DFT results

MgPd2Ga2Sn in R3m, (0001) surface / RPBE (remark: relaxed again to a volume 11% larger than its try's) / RPBE adsorption energy of CO: -0.50 eV
Sn3MoTi4 in No. 162 / r2SCAN meta-GGA / formation energy from the elements: -0.30 eV/atom
Na2KPO4 in No. 121 / evGW0 from r2SCAN / minimum direct band gap (evGW0): 8.66 eV
In4Y3Ba in No. 123 / DFT (PBE) / mean atomic volume: 29.3 Å3/atom
CuZnAs in F-43m / DFT (PBE) / formation energy from the elements: 0.01 eV/atom
Li2HfO3 in C2/m / HSE06 hybrid DFT / calculated band gap: 6.25 eV
Ru2TiSi in Fm-3m / r2SCAN meta-GGA / compression modulus: 266 GPa
Al2Ga2SeS5 in No. 7 / optB86b-vdW / formation energy from the elements: -0.89 eV/atom
GaAs, doped with 10^19.3 cm⁻³ Zn, grown at 900 °C with anion share 1 / VASP (PBEsol with hybrid band edges) / decimal logarithm of the hole number density per cubic centimetre: 19.20 / solute supersaturation Δμ: -0.394 eV
SnLa3S in No. 221, (110) slab / r2SCAN+rVV10 / electron work function: 2.09 eV
Ni2ThTb2 in No. 12 / r2SCAN meta-GGA (remark: 4f moments left out) / maximum local magnetic moment: 0.11 μB / μ_0M: 0.06 T / modulus of the electron spin polarization P(E_F): 20 %
RbCu4Sn2 in R-3m / r2SCAN meta-GGA / formation energy from the elements: -0.04 eV/atom
Ca2BiI in P63/mmc / r2SCAN+rVV10 / D_calc: 4.90 g/cc / E_compound − E_competing phases: 31 meV per atom / crystal binding energy relative to isolated atoms: 3.46 eV/atom
Os3RuB4 in No. 187 / r2SCAN meta-GGA / formation energy from the elements: -0.29 eV/atom
anti-K2NiF4-type K4OBr2 / r2SCAN meta-GGA / D_calc: 2.52 g/cc / E_compound − E_competing phases: -1 meV per atom / crystal binding energy relative to isolated atoms: 2.92 eV/atom
KLaCu2Sb2 in P-3m1 / r2SCAN meta-GGA / formation energy from the elements: -0.70 eV/atom
NV⁻ in (0, 0, +1)%-strained diamond with a back-site Si impurity and ¹³C and ²⁹Si isotope fractions of 0.8% and 10% respectively / VASP (PBE) and PyCCE / a_iso(¹³C) at C1: 102 MHz / number of nuclear memories per center: 0.325 / T_2*: 2.97 µs / spin coherence time T_2: 1.23 ms
MoS2: monolayer MoS2 with 3 H added and 1 S removed, structure d2e68c / our DFT code (PBEsol) / ΔE vs. initial structure: -0.85 eV
marcasite-type OsP2 / r2SCAN meta-GGA / mean atomic volume: 14.8 Å3/atom; vs experimental value: volume = 14.64 Å³/atom (diffraction)
HO–Si(NH)–S–Si–OH surface dimer / r2SCAN ΔSCF with a full core hole / core-level shift (CLS) of O 1s: 0.56 eV / Si 2p XPS shift of the left-hand atom: 1.56 eV / Si(2p) core-electron binding energy shift at the right atom: 1.44 eV
W3V7Si6 in No. 189 / r2SCAN meta-GGA / min. plasma freq. over all directions: 2.39 eV / free-carrier plasma frequency along the direction where it is highest: 2.64 eV / rms Fermi velocity: 2.59 10⁵ m/s / ρλ product: 22.4 10⁻¹⁶ Ω m² / best-axis ρλ product: 21.4 10⁻¹⁶ Ω m² / resistivity–mean free path product along the least favorable axis: 22.9 10⁻¹⁶ Ω m²
VV⁰ with Sn at three back sites in 3C-SiC strained by (−0.5%, −0.5%, −0.5%) / VASP (PBE) / spin-Hamiltonian parameter D: 1549 MHz / rhombic fine-structure parameter E: 1.09 MHz / a_iso(¹³C) at C1: 77.2 MHz / ¹³C dipolar hyperfine coupling b at C1: 19.7 MHz
Ta3TiB4 in No. 38 / r2SCAN meta-GGA / D_calc: 11.92 g/cc / E_compound − E_competing phases: -14 meV per atom / crystal binding energy relative to isolated atoms: 7.58 eV/atom / DOS at E_F: 0.23 per eV per atom
GaSbO4 in No. 113 / r2SCAN+rVV10 / mean atomic volume: 10.7 Å3/atom
MgCuSn in F-43m, (100) surface / r2SCAN meta-GGA / E_surf: 1.15 J/m2
O-doped Al48N48 / VASP (PBEsol, Makov-Payne) / (+/−) CTL depth: 0.0798 eV / effective Hubbard U of the defect: -0.0428 eV / vertical ionization energy of the defect: 1.75 eV
In3La in No. 221 / r2SCAN+rVV10 / net magnetization: 0.00 μB/atom
Be2Pt in No. 227, (110) slab / DFT (PBE) / E_surf: 1.73 J/m2
GdAl in Cmcm / r2SCAN meta-GGA / net magnetization: 0.00 μB/atom
Cu3Pt on Ir(111) at 25 °C and 1000 Pa / RPBE / minimum site-exchange energy with the second layer: 0.92 eV / activation barrier for the O + H reaction: 0.91 eV
Si: silicon with 1 B and 3 N added, and 3 Si removed, structure acd7cf / r2SCAN meta-GGA / ΔE vs. initial structure: -0.73 eV
BeEu2SiF2 in No. 160 / r2SCAN meta-GGA / E_compound − E_competing phases: 72 meV per atom / DOS at E_F: 0.34 per eV per atom